Relaxed structures from a DFT study of Ba on C's site in Si2CN4 (Aea2)

They can include metastable forms and reference structures, such as a clean host or a free molecule. Learned potentials proposed many of the starting structures, and made any amorphous part.

A periodic cell (BaC11N48Si24, charge +2), relaxed in HSE06 with forces of up to 0.12 eV/Å left:
84
Lattice="10.9346 0 0 5.4673 -6.963 -7.2743 5.4673 6.963 -7.2743" pbc="T T T"
N 21.165 -0.157 -14.291
Ba 13.283 -0.023 -14.327
C 16.401 0.061 -14.33
N 19.344 -1.168 -11.91
C 19.122 0.008 -11.92
N 18.899 1.183 -11.883
N 13.815 -1.168 -11.718
N 13.512 1.207 -11.739
C 13.689 0.024 -11.608
Si 7.673 -4.082 -9.737
Si 13.133 -4.141 -9.682
Si 10.4 -2.788 -9.707
Si 15.877 -2.809 -9.685
Si 11.439 2.836 -9.689
Si 16.934 2.811 -9.714
Si 8.725 4.121 -9.74
Si 14.179 4.169 -9.684
N 10.735 -1.156 -9.453
C 10.888 0.032 -9.46
N 16.273 -1.191 -9.428
C 16.439 -0.004 -9.448
N 11.043 1.221 -9.427
N 16.601 1.185 -9.424
N 17.101 -3.801 -8.951
N 11.621 -3.742 -8.951
N 15.701 3.761 -8.954
N 8.893 -3.176 -8.938
N 14.361 -3.171 -8.949
N 7.496 3.227 -8.935
N 12.957 3.191 -8.949
N 10.222 3.827 -8.944
Si 6 -4.168 -7.271
Si 11.47 -4.069 -7.278
Si 8.726 -2.792 -7.266
Si 14.207 -2.798 -7.278
Si 7.673 2.825 -7.267
Si 13.09 2.81 -7.278
Si 15.825 4.016 -7.286
Si 10.377 4.186 -7.272
N 5.367 5.813 -7.138
N 11.071 -5.716 -7.022
N 8.271 -1.185 -7.004
N 13.883 -1.168 -7.006
C 8.181 0.013 -7.027
C 13.656 0.009 -7.032
N 8.092 1.213 -7.002
N 13.424 1.186 -7.009
N 10.622 5.858 -7.037
N 7.557 -3.864 -6.51
N 12.981 -3.757 -6.53
N 15.719 -3.211 -6.526
N 10.245 -3.127 -6.52
N 6.158 3.194 -6.507
N 11.589 3.236 -6.529
N 14.332 3.763 -6.527
N 8.829 3.901 -6.513
Si 13.117 -4.149 -4.865
Si 4.929 -2.822 -4.855
Si 11.453 2.848 -4.856
Si 14.199 4.165 -4.856
Si 7.675 -4.095 -4.794
Si 10.409 -2.769 -4.84
Si 5.989 2.8 -4.828
Si 8.725 4.138 -4.793
N 5.279 -1.195 -4.606
N 10.771 -1.148 -4.571
C 5.454 -0.01 -4.636
C 10.932 0.038 -4.615
N 5.616 1.178 -4.606
N 11.104 1.224 -4.597
N 6.148 -3.775 -4.094
N 11.615 -3.759 -4.103
N 3.426 -3.221 -4.114
N 8.892 -3.135 -4.087
N 7.504 3.175 -4.089
N 12.961 3.236 -4.117
N 4.774 3.787 -4.104
N 10.242 3.804 -4.089
C 2.763 0.027 -2.502
N 2.873 -1.161 -2.348
N 2.606 1.208 -2.324
C 8.192 0.011 -2.155
N 8.377 -1.174 -2.107
N 8.007 1.193 -2.142

A periodic cell (BaC11N48Si24, charge +1, net moment 1 μB), relaxed in HSE06:
84
Lattice="10.9346 0 0 5.4673 -6.963 -7.2743 5.4673 6.963 -7.2743" pbc="T T T"
C 16.399 -0.025 -14.324
N 10.9 0.632 -13.174
N 19.275 -1.237 -11.859
C 19.121 -0.051 -11.87
C 13.71 -0.001 -11.886
N 13.561 1.189 -11.911
N 13.872 -1.187 -11.822
N 18.958 1.138 -11.83
Si 13.127 -4.155 -9.706
Si 7.695 -4.133 -9.695
Si 10.418 -2.835 -9.708
Si 15.866 -2.844 -9.696
Si 11.454 2.778 -9.707
Si 16.91 2.785 -9.682
Si 8.741 4.088 -9.703
Si 14.183 4.066 -9.701
C 10.937 -0.031 -9.492
N 11.071 1.159 -9.476
N 10.803 -1.22 -9.447
N 16.267 -1.236 -9.396
C 16.427 -0.044 -9.434
N 16.593 1.142 -9.419
N 12.967 3.131 -8.953
N 15.703 3.783 -8.974
N 17.079 -3.87 -8.94
N 11.624 -3.816 -8.944
N 8.896 -3.177 -8.944
N 14.367 -3.236 -8.936
N 7.483 3.21 -8.935
N 10.241 3.75 -8.947
Si 11.481 -4.182 -7.27
Si 8.773 -2.8 -7.27
Si 14.17 -2.823 -7.272
Si 7.652 2.808 -7.26
Si 13.139 2.794 -7.268
Si 10.395 4.123 -7.273
Si 6.015 -3.999 -7.232
Si 15.914 4.293 -7.207
C 8.26 0.005 -7.06
C 13.59 -0.033 -7.06
N 8.115 1.19 -7.078
N 11.101 -5.802 -7.015
N 8.421 -1.184 -6.989
N 13.723 -1.225 -7.042
N 13.43 1.15 -7.023
N 10.755 5.755 -7.048
N 5.473 -5.709 -6.897
N 7.535 -3.758 -6.523
N 13 -3.841 -6.519
N 10.269 -3.208 -6.523
N 15.705 -3.093 -6.513
N 6.139 3.09 -6.523
N 11.617 3.172 -6.522
N 14.356 3.723 -6.52
N 8.877 3.787 -6.522
Si 10.409 -2.875 -4.851
Si 5.999 2.789 -4.855
Si 11.467 2.822 -4.86
Si 14.204 4.107 -4.867
Si 7.676 -4.156 -4.848
Si 13.133 -4.207 -4.841
Si 4.927 -2.808 -4.815
Si 8.726 4.143 -4.847
C 10.934 -0.028 -4.737
N 10.785 -1.216 -4.592
N 11.091 1.157 -4.647
N 5.259 -1.195 -4.496
C 5.47 -0.013 -4.54
N 5.68 1.163 -4.503
N 6.158 -3.794 -4.107
N 11.623 -3.819 -4.09
N 3.414 -3.225 -4.098
N 8.886 -3.184 -4.11
N 12.974 3.146 -4.089
N 7.511 3.178 -4.094
N 4.773 3.744 -4.095
N 10.238 3.745 -4.089
N 2.926 -1.195 -2.207
N 8.34 -1.23 -2.176
C 8.096 -0.051 -2.224
C 2.886 0.005 -2.218
N 8.04 1.147 -2.197
N 2.609 1.175 -2.141
Ba 11.003 -0.294 -1.802

A periodic cell (BaC11N48Si24, charge -1, net moment 1 μB), relaxed in HSE06 with forces of up to 0.16 eV/Å left:
84
Lattice="10.9346 0 0 5.4673 -6.963 -7.2743 5.4673 6.963 -7.2743" pbc="T T T"
C 16.402 0.035 -14.326
Ba 10.895 -0.173 -12.454
N 13.63 1.266 -11.957
N 13.806 -1.125 -11.897
C 13.799 0.08 -11.939
N 18.978 1.195 -11.793
C 19.043 -0.013 -11.616
N 19.266 -1.172 -11.434
Si 7.729 -3.993 -9.788
Si 13.191 -4.168 -9.716
Si 10.469 -2.829 -9.725
Si 15.899 -2.728 -9.715
Si 11.447 2.834 -9.742
Si 16.943 2.914 -9.68
Si 14.167 4.121 -9.664
Si 8.757 4.253 -9.736
N 10.894 1.213 -9.627
N 16.057 -1.058 -9.458
C 10.914 0.017 -9.476
C 16.369 0.099 -9.458
N 10.927 -1.183 -9.449
N 16.662 1.262 -9.418
N 17.196 -3.567 -8.995
N 14.412 -3.217 -8.966
N 8.973 -3.119 -8.959
N 12.972 3.051 -8.979
N 7.525 3.32 -8.966
N 10.27 3.844 -8.982
N 11.686 -3.781 -8.948
N 15.68 3.797 -8.913
N 12.719 0.784 -7.387
Si 6.101 -4.101 -7.344
Si 11.492 -4.127 -7.27
Si 14.237 -2.902 -7.285
Si 8.82 -2.708 -7.304
Si 13.027 2.471 -7.318
Si 7.686 2.932 -7.302
Si 10.447 4.178 -7.298
N 5.877 -5.741 -7.163
C 13.303 -0.248 -7.189
Si 15.581 3.818 -7.173
N 8.519 -1.058 -7.091
C 8.308 0.122 -7.117
N 8.113 1.303 -7.103
N 11.019 -5.732 -7.016
N 13.849 -1.29 -6.962
N 10.827 5.805 -7.029
N 15.75 -3.211 -6.552
N 11.619 3.175 -6.556
N 13.02 -3.864 -6.521
N 7.586 -3.615 -6.543
N 10.319 -3.093 -6.522
N 6.199 3.255 -6.525
N 8.916 3.879 -6.546
N 14.416 2.765 -6.442
N 14.96 5.163 -6.389
Si 14.3 4.175 -5.106
Si 7.728 -4.045 -4.9
Si 4.963 -2.808 -4.898
Si 6.049 2.827 -4.866
Si 11.516 2.906 -4.857
Si 8.772 4.19 -4.865
Si 13.151 -4.156 -4.824
Si 10.437 -2.731 -4.837
N 5.352 -1.185 -4.653
C 5.559 -0.002 -4.657
N 10.777 -1.097 -4.577
C 10.944 0.094 -4.584
N 5.788 1.171 -4.605
N 11.104 1.28 -4.543
N 13.019 3.306 -4.174
N 6.187 -3.787 -4.144
N 11.645 -3.707 -4.087
N 3.454 -3.157 -4.122
N 8.922 -3.122 -4.088
N 7.569 3.213 -4.111
N 4.835 3.775 -4.102
N 10.287 3.894 -4.126
C 2.782 0.125 -2.28
N 2.611 1.308 -2.283
N 8.2 -1.238 -2.185
N 2.97 -1.067 -2.239
C 8.142 -0.041 -2.208
N 8.052 1.157 -2.206

A periodic cell (BaC11N48Si24, charge +1, net moment 1 μB), relaxed in HSE06 with forces of up to 0.13 eV/Å left:
84
Lattice="10.9346 0 0 5.4673 -6.963 -7.2743 5.4673 6.963 -7.2743" pbc="T T T"
C 16.51 -0.047 -14.357
C 10.79 -0.006 -14.335
Ba 13.617 -0.277 -13.925
N 19.346 -1.203 -11.895
C 19.131 -0.025 -11.897
N 18.921 1.154 -11.863
N 13.744 1.279 -11.743
N 13.742 0.553 -10.815
Si 13.145 -4.163 -9.703
Si 7.66 -4.143 -9.717
Si 10.406 -2.834 -9.698
Si 15.868 -2.838 -9.709
Si 11.465 2.793 -9.695
Si 16.927 2.774 -9.695
Si 8.728 4.082 -9.703
Si 14.202 4.163 -9.665
C 10.897 -0.014 -9.462
N 11.067 1.174 -9.465
N 10.713 -1.197 -9.416
N 16.274 -1.225 -9.406
C 16.412 -0.036 -9.443
N 16.558 1.155 -9.425
N 12.981 3.164 -8.957
N 10.25 3.763 -8.96
N 11.628 -3.787 -8.944
N 17.092 -3.816 -8.938
N 8.894 -3.235 -8.939
N 14.361 -3.199 -8.942
N 7.506 3.147 -8.942
N 15.717 3.757 -8.945
Si 5.968 -4.138 -7.27
Si 11.474 -4.149 -7.281
Si 8.727 -2.851 -7.274
Si 14.185 -2.83 -7.277
Si 7.694 2.779 -7.263
Si 13.146 2.78 -7.28
Si 10.419 4.068 -7.279
Si 15.865 4.082 -7.272
N 5.581 -5.795 -7.003
N 11.098 -5.812 -7.046
N 8.299 -1.247 -6.98
N 13.807 -1.216 -6.988
C 8.177 -0.05 -7.023
C 13.664 -0.028 -7.046
N 8.047 1.141 -7.014
N 13.521 1.16 -7.041
N 10.793 5.737 -7.042
N 5.298 5.756 -7.03
N 8.894 3.791 -6.556
N 7.522 -3.887 -6.515
N 12.977 -3.813 -6.52
N 10.231 -3.229 -6.514
N 15.705 -3.183 -6.515
N 11.636 3.14 -6.525
N 6.181 3.183 -6.513
N 14.361 3.75 -6.523
Si 10.423 -2.808 -4.85
Si 13.112 -4.18 -4.845
Si 7.657 -4.014 -4.804
Si 4.899 -2.815 -4.84
Si 6.023 2.796 -4.833
Si 11.453 2.813 -4.84
Si 14.212 4.122 -4.849
Si 8.684 4.304 -4.792
N 5.25 -1.2 -4.551
N 10.852 -1.202 -4.639
C 5.43 -0.013 -4.62
C 10.986 -0.01 -4.637
N 5.598 1.169 -4.632
N 11.143 1.173 -4.58
N 6.134 -3.778 -4.097
N 11.6 -3.814 -4.094
N 3.401 -3.22 -4.098
N 8.888 -3.081 -4.091
N 7.533 3.105 -4.096
N 12.979 3.183 -4.102
N 4.79 3.766 -4.097
N 10.242 3.755 -4.092
C 2.726 -0.034 -2.319
N 2.893 -1.219 -2.168
N 2.551 1.15 -2.237
N 8.379 -1.193 -2.057
C 8.202 -0.006 -2.112
N 8.025 1.176 -2.086

A periodic cell (BaC11N48Si24, charge +2), relaxed in DD-RSH-CAM with forces of up to 0.24 eV/Å left:
84
Lattice="10.9346 0 0 5.4673 -6.963 -7.2743 5.4673 6.963 -7.2743" pbc="T T T"
C 16.384 0.062 -14.353
Ba 13.222 -0.048 -14.333
N 19.381 -1.16 -11.935
C 19.126 0.004 -11.948
N 18.871 1.166 -11.927
N 13.84 -1.152 -11.757
N 13.488 1.201 -11.78
C 13.691 0.03 -11.648
Si 7.679 -4.076 -9.725
Si 13.142 -4.139 -9.668
Si 10.409 -2.789 -9.698
Si 15.876 -2.799 -9.681
Si 11.436 2.838 -9.681
Si 16.932 2.812 -9.707
Si 8.72 4.121 -9.728
Si 14.181 4.168 -9.668
N 16.251 -1.174 -9.469
N 10.719 -1.147 -9.488
C 10.897 0.031 -9.488
C 16.436 0.002 -9.485
N 11.079 1.209 -9.457
N 16.615 1.18 -9.465
N 11.637 -3.723 -8.933
N 17.123 -3.743 -8.934
N 8.913 -3.197 -8.922
N 14.378 -3.188 -8.929
N 7.481 3.25 -8.916
N 12.939 3.221 -8.931
N 15.685 3.723 -8.932
N 10.206 3.802 -8.926
Si 6.02 -4.068 -7.256
Si 11.477 -4.072 -7.269
Si 8.754 -2.78 -7.26
Si 14.202 -2.786 -7.268
Si 7.672 2.822 -7.257
Si 13.074 2.808 -7.271
Si 15.813 3.956 -7.267
Si 10.372 4.189 -7.263
C 8.218 0.024 -7.057
C 13.622 0.009 -7.063
N 16.277 5.716 -7.12
N 10.582 5.871 -7.064
N 11.094 -5.729 -7.05
N 8.345 -1.161 -7.038
N 13.881 -1.152 -7.043
N 8.092 1.212 -7.034
N 13.36 1.172 -7.042
N 15.684 6.703 -7.004
N 7.559 -3.795 -6.485
N 12.979 -3.74 -6.513
N 15.711 -3.169 -6.504
N 10.249 -3.148 -6.498
N 6.16 3.163 -6.49
N 11.592 3.26 -6.507
N 14.331 3.712 -6.499
N 8.833 3.885 -6.497
Si 13.121 -4.152 -4.856
Si 7.677 -4.083 -4.784
Si 4.928 -2.809 -4.832
Si 10.413 -2.768 -4.827
Si 5.991 2.791 -4.812
Si 11.452 2.849 -4.843
Si 8.722 4.138 -4.783
Si 14.202 4.161 -4.843
N 5.259 -1.183 -4.577
N 10.739 -1.134 -4.592
C 5.454 -0.009 -4.611
C 10.935 0.04 -4.632
N 5.637 1.167 -4.59
N 11.141 1.213 -4.618
N 6.158 -3.752 -4.078
N 11.632 -3.734 -4.084
N 3.434 -3.24 -4.094
N 8.907 -3.156 -4.063
N 7.495 3.195 -4.068
N 12.95 3.26 -4.096
N 4.769 3.764 -4.087
N 10.229 3.781 -4.073
C 2.755 0.028 -2.498
N 2.888 -1.152 -2.351
N 2.571 1.198 -2.331
C 8.204 0.014 -2.175
N 7.998 1.186 -2.161
N 8.412 -1.161 -2.139

A periodic cell (BaC11N48Si24, charge +1, net moment 1 μB), relaxed in DD-RSH-CAM with forces of up to 0.18 eV/Å left:
84
Lattice="10.9346 0 0 5.4673 -6.963 -7.2743 5.4673 6.963 -7.2743" pbc="T T T"
C 16.403 -0.028 -14.344
N 10.918 0.665 -13.232
N 13.896 -1.18 -11.872
N 19.306 -1.22 -11.88
C 13.697 -0.006 -11.918
C 19.132 -0.043 -11.904
N 18.952 1.137 -11.885
N 13.508 1.172 -11.933
Si 13.133 -4.155 -9.692
Si 7.698 -4.127 -9.681
Si 10.423 -2.836 -9.698
Si 15.866 -2.84 -9.694
Si 11.449 2.78 -9.699
Si 16.907 2.778 -9.681
Si 8.733 4.085 -9.684
Si 14.177 4.059 -9.689
N 10.767 -1.208 -9.461
C 10.936 -0.03 -9.505
C 16.418 -0.042 -9.471
N 11.106 1.148 -9.499
N 16.593 1.134 -9.462
N 16.248 -1.225 -9.436
N 15.686 3.744 -8.961
N 11.641 -3.793 -8.925
N 17.099 -3.816 -8.923
N 14.382 -3.253 -8.917
N 8.919 -3.208 -8.92
N 7.468 3.217 -8.917
N 12.944 3.159 -8.929
N 10.226 3.727 -8.928
Si 11.491 -4.184 -7.259
Si 8.785 -2.805 -7.257
Si 14.173 -2.811 -7.263
Si 13.126 2.794 -7.254
Si 10.383 4.122 -7.26
Si 6.023 -3.95 -7.223
Si 7.648 2.793 -7.248
Si 15.901 4.242 -7.199
N 13.748 -1.206 -7.086
C 8.27 -0.003 -7.083
C 13.582 -0.026 -7.09
N 8.082 1.168 -7.1
N 10.707 5.767 -7.072
N 11.157 -5.82 -7.041
N 8.471 -1.179 -7.019
N 13.394 1.144 -7.047
N 5.516 -5.654 -6.925
N 12.995 -3.808 -6.501
N 7.529 -3.719 -6.498
N 10.266 -3.238 -6.502
N 15.701 -3.081 -6.495
N 6.146 3.08 -6.498
N 11.616 3.193 -6.504
N 14.356 3.684 -6.491
N 8.877 3.757 -6.503
Si 14.203 4.109 -4.851
Si 7.67 -4.158 -4.837
Si 13.141 -4.196 -4.833
Si 10.407 -2.878 -4.839
Si 4.924 -2.799 -4.8
Si 5.998 2.783 -4.835
Si 11.468 2.818 -4.848
Si 8.724 4.136 -4.836
C 10.937 -0.031 -4.724
N 10.75 -1.208 -4.591
N 11.131 1.142 -4.646
N 5.25 -1.186 -4.488
C 5.466 -0.013 -4.533
N 5.682 1.154 -4.504
N 6.162 -3.772 -4.09
N 11.638 -3.796 -4.076
N 3.424 -3.235 -4.072
N 8.895 -3.22 -4.089
N 7.502 3.195 -4.072
N 12.963 3.17 -4.067
N 4.766 3.727 -4.077
N 10.228 3.719 -4.075
N 2.924 -1.19 -2.208
N 8.374 -1.221 -2.206
C 8.112 -0.051 -2.243
C 2.863 0.002 -2.23
N 8.024 1.136 -2.213
N 2.576 1.163 -2.171
Ba 11.011 -0.34 -1.764

A periodic cell (BaC11N48Si24, charge -1, net moment 1 μB), relaxed in DD-RSH-CAM:
84
Lattice="10.9346 0 0 5.4673 -6.963 -7.2743 5.4673 6.963 -7.2743" pbc="T T T"
C 16.408 0.027 -14.346
Ba 10.907 -0.186 -12.473
C 13.793 0.085 -11.96
N 13.602 1.26 -11.977
N 13.829 -1.113 -11.924
N 18.946 1.201 -11.828
C 19.048 0.004 -11.644
N 19.288 -1.142 -11.461
Si 7.721 -4.001 -9.775
Si 13.193 -4.162 -9.702
Si 10.464 -2.838 -9.719
Si 15.898 -2.729 -9.71
N 10.93 1.2 -9.654
Si 11.438 2.836 -9.74
Si 16.941 2.902 -9.676
Si 14.168 4.119 -9.652
Si 8.744 4.25 -9.721
N 10.9 -1.18 -9.482
N 16.055 -1.056 -9.494
C 10.917 0.013 -9.503
C 16.379 0.09 -9.492
N 16.685 1.241 -9.458
N 17.196 -3.552 -8.976
N 12.948 3.084 -8.963
N 10.248 3.816 -8.965
N 11.692 -3.765 -8.931
N 14.419 -3.224 -8.95
N 8.978 -3.147 -8.943
N 7.508 3.326 -8.948
N 15.662 3.745 -8.895
N 12.718 0.8 -7.4
Si 6.103 -4.05 -7.316
Si 11.499 -4.131 -7.26
Si 14.231 -2.877 -7.278
Si 8.829 -2.709 -7.296
Si 13.007 2.483 -7.312
Si 7.679 2.911 -7.292
Si 10.429 4.173 -7.289
C 13.299 -0.226 -7.216
Si 15.582 3.771 -7.157
N 5.947 -5.682 -7.094
N 8.57 -1.051 -7.125
C 8.331 0.115 -7.145
N 8.109 1.283 -7.133
N 10.797 5.808 -7.055
N 11.065 -5.75 -7.037
N 13.846 -1.262 -7.012
N 13.012 -3.825 -6.505
N 7.58 -3.569 -6.517
N 15.74 -3.172 -6.54
N 10.31 -3.125 -6.506
N 6.194 3.205 -6.508
N 11.609 3.187 -6.543
N 8.907 3.854 -6.529
N 14.386 2.765 -6.432
N 14.998 5.116 -6.369
Si 14.306 4.155 -5.098
Si 7.72 -4.039 -4.888
Si 4.954 -2.794 -4.883
Si 11.513 2.902 -4.85
Si 8.768 4.189 -4.856
Si 13.148 -4.143 -4.816
Si 10.432 -2.735 -4.829
Si 6.051 2.811 -4.844
N 5.327 -1.172 -4.636
N 10.751 -1.091 -4.607
C 5.556 -0.002 -4.636
C 10.945 0.088 -4.611
N 5.807 1.159 -4.585
N 11.132 1.263 -4.572
N 13.005 3.326 -4.155
N 6.186 -3.757 -4.131
N 11.65 -3.684 -4.071
N 3.455 -3.163 -4.103
N 8.928 -3.143 -4.069
N 7.559 3.232 -4.09
N 4.825 3.743 -4.087
N 10.272 3.863 -4.11
C 2.773 0.118 -2.295
N 2.588 1.292 -2.317
N 8.258 -1.219 -2.197
N 2.978 -1.064 -2.246
C 8.166 -0.032 -2.218
N 8.05 1.158 -2.218

A periodic cell (BaC11N48Si24, charge -1, net moment 1 μB), relaxed in DD-RSH-CAM:
84
Lattice="10.9346 0 0 5.4673 -6.963 -7.2743 5.4673 6.963 -7.2743" pbc="T T T"
C 16.526 -0.085 -14.385
C 10.844 -0.003 -14.069
N 13.667 -1.203 -12.077
N 19.416 -1.241 -11.882
C 19.112 -0.089 -11.916
C 13.652 -0.015 -11.928
N 18.79 1.057 -11.919
N 13.632 1.177 -11.907
N 15.456 -0.803 -9.827
Si 13.164 -4.173 -9.713
Si 10.414 -2.91 -9.716
Si 15.742 -2.485 -9.737
Si 11.564 2.71 -9.721
Si 16.965 2.879 -9.702
Si 8.833 4.051 -9.742
Si 14.234 4.132 -9.685
Si 7.384 -3.773 -9.582
N 10.845 -1.282 -9.556
C 11.065 -0.114 -9.568
C 16.032 0.226 -9.643
N 11.302 1.053 -9.55
N 16.572 1.266 -9.438
N 11.642 -3.852 -8.953
N 14.345 -3.189 -8.966
N 7.54 3.17 -8.964
N 8.929 -3.207 -8.933
N 17.121 -2.766 -8.855
N 13.045 3.127 -8.931
N 10.313 3.572 -8.946
N 15.748 3.828 -8.929
N 6.795 -5.117 -8.796
Si 6.108 -4.156 -7.523
Si 11.505 -4.189 -7.281
Si 14.249 -2.9 -7.274
Si 8.789 -2.812 -7.269
Si 13.166 2.736 -7.255
Si 7.687 2.792 -7.307
Si 10.452 4.039 -7.315
Si 15.883 4.144 -7.24
N 11.099 -5.85 -7.077
C 8.288 0 -7.06
N 8.057 1.17 -7.059
N 10.864 5.703 -7.128
N 13.867 -1.261 -6.998
N 8.543 -1.16 -7.009
C 13.68 -0.086 -7.037
N 13.485 1.093 -7.034
N 5.282 5.761 -6.972
N 5.612 -5.819 -6.617
N 15.743 -3.322 -6.58
N 8.92 3.756 -6.556
N 13.009 -3.862 -6.535
N 7.562 -3.743 -6.512
N 10.296 -3.235 -6.515
N 11.662 3.146 -6.495
N 6.189 3.164 -6.527
N 14.384 3.686 -6.497
Si 13.166 -4.232 -4.86
Si 7.732 -4.127 -4.869
Si 4.99 -2.962 -4.925
Si 10.46 -2.801 -4.853
Si 6.01 2.714 -4.871
Si 8.705 4.124 -4.89
Si 11.435 2.843 -4.804
Si 14.208 4.061 -4.827
N 5.318 -1.291 -4.73
C 5.504 -0.118 -4.715
N 5.708 1.065 -4.67
N 10.78 -1.157 -4.644
C 10.901 0.031 -4.644
N 10.997 1.218 -4.624
N 6.247 -3.815 -4.093
N 11.689 -3.737 -4.099
N 3.532 -3.414 -4.126
N 8.961 -3.201 -4.081
N 7.514 3.145 -4.115
N 4.775 3.639 -4.097
N 10.215 3.876 -4.113
N 12.93 3.217 -4.045
N 3.17 -1.285 -2.25
N 8.335 -1.212 -2.19
C 8.207 -0.027 -2.222
N 8.059 1.154 -2.205
Ba 2.702 0.185 -0.347
